Crystal; Symmetry; System; experiment; Method; Remark; Result
NiSnOF₅; #12; -; -; r2SCAN; -; largest single-site spin moment (m_max) 1.900 μB
V₃Fe₈CdO₁₆; #25; -; -; PBE+U; -; largest single-site spin moment (m_max) 4.300 μB
MnP-type FeP; #62; -2% equibiaxial strain in (010); unstrained FeP (Pnma): ordered moment = 0.46 μB (for Fe, 4.2 K, Fe I site); PBE; -; "largest single-site spin moment (m_max) 0.622 μB; mean in-plane stress (negative in compression) -8.450 GPa"
KBaVO3; Cmce; -; -; PBE+U; -; largest single-site spin moment (m_max) 1.800 μB
MnS; #194; uniaxially strained by -1.2% along [0001]; unstrained MnS (α, Fm-3m): ordered moment = 5 μB (for Mn, 4.2 K); PBE; -; "largest single-site spin moment (m_max) 3.918 μB; E_strain 1.091 meV atom⁻¹; uniaxial stress (tension positive) -1.635 GPa"
RbFe₂P₆O₁₈; #2; -; -; PBE+U; -; largest single-site spin moment (m_max) 4.390 μB
LiAsCr₄O₈; #119; +0.5% equibiaxial strain in (001); -; PBEsol; -; "largest single-site spin moment (m_max) 2.246 μB; E_strain 0.279 meV atom⁻¹; mean in-plane stress (negative in compression) 0.850 GPa"
K2LiOs2O6; R-3; -; -; PBE; -; largest single-site spin moment (m_max) 0.244 μB
Ca₅Co₁₇Ge₆Si₂; #38; -; -; PBE; -; largest single-site spin moment (m_max) 1.320 μB
V3Fe2CoSn3; P-62c; -; -; PBE; -; largest single-site spin moment (m_max) 1.690 μB
hedenbergite (CaFeSi₂O₆); -; moments aligned ferromagnetically; -; HSE06; -; largest single-site spin moment (m_max) 3.692 μB
BiCoO2S; Pmm2; at 4.5 GPa; -; SCAN; -; largest single-site spin moment (m_max) 1.810 μB
Mn₂CrVO₆; #11; -; -; r2SCAN; -; largest single-site spin moment (m_max) 4.440 μB
CuCrO₂; #12; -1% equibiaxial strain in (001); unstrained CuCrO2 (R-3m): ordered moment = 2.8 μB (single crystal, for Cr, 5 K, neutron diffraction); PBEsol; -; "largest single-site spin moment (m_max) 2.630 μB; E_strain 1.455 meV atom⁻¹; mean in-plane stress (negative in compression) -1.980 GPa"
zircon-type CeVO₄; -; -; -; r2SCAN; -; largest single-site spin moment (m_max) 0.806 μB
Gd₈CoAl₃; #186; -; -; PBE+U; -; largest single-site spin moment (m_max) 7.020 μB
LaCo₇O₁₂; #204; -; -; PBE+U; -; largest single-site spin moment (m_max) 1.960 μB
TiBiAl₂O₆; #146; strained +4.5% in shear between [112̄0] and [11̄00]; -; RPBE; -; largest single-site spin moment (m_max) 0.755 μB
CuAlCr₄S₈; #216; pressurized to 12 GPa; CuAlCr4S8 (F-43m) at ambient pressure: ordered moment = 2.2 μB (for Cr, 2 K, powder neutron diffraction); PBE; -; largest single-site spin moment (m_max) 2.807 μB
CdCl2-type NiCl₂; #166; -4.5% biaxial (0001) strain at constant perpendicular cell length; unstrained NiCl2 (R-3m): ordered moment = 2.11 μB (for Ni); B3LYP; -; largest single-site spin moment (m_max) 1.558 μB
TiV₂NbSe₈; #35; -; -; PBEsol; doubtful; largest single-site spin moment (m_max) 0.892 μB
KRbMn2F6; Fm-3m; +2.25% biaxial strain in the (001) plane, other dimensions held; -; PBE; -; "largest single-site spin moment (m_max) 4.418 μB; E_strain 5.647 meV atom⁻¹; mean in-plane stress (negative in compression) 2.867 GPa"
NaMnO₂; #2; uniaxially strained by +0.5% along [001]; unstrained NaMnO2 (P-1): ordered moment = 2.92 μB (for Mn, neutron powder diffraction); PBE; -; "largest single-site spin moment (m_max) 3.065 μB; E_strain 0.114 meV atom⁻¹; uniaxial stress (tension positive) 0.702 GPa"
Na₃GdBr₆; #146; -; -; HSEsol; -; largest single-site spin moment (m_max) 6.870 μB
AgCoAlF6; P321; -; -; PBE+U; -; largest single-site spin moment (m_max) 2.810 μB
La₂TiScO₆; #148; -; -; PBE; -; largest single-site spin moment (m_max) 0.674 μB
CdMnTe₂; #8; +1.5% equibiaxial strain in (001); -; LDA; -; largest single-site spin moment (m_max) 4.079 μB
CsKMnF₆; #216; -; -; PBE+U; -; largest single-site spin moment (m_max) 2.931 μB
Fe₃InO₆; #146; using the Fe₃GaO₆ cell parameters; -; PBE; -; largest single-site spin moment (m_max) 3.739 μB
Cs₂RbNi₂F₇; #139; -; -; PBE+U; -; largest single-site spin moment (m_max) 1.830 μB
Mn3VO4F3; R3; -; -; PBE+U; -; largest single-site spin moment (m_max) 4.610 μB
Cs2FeGaS4; C2; -1.5% biaxial strain in the (001) plane; -; WC; -; largest single-site spin moment (m_max) 3.512 μB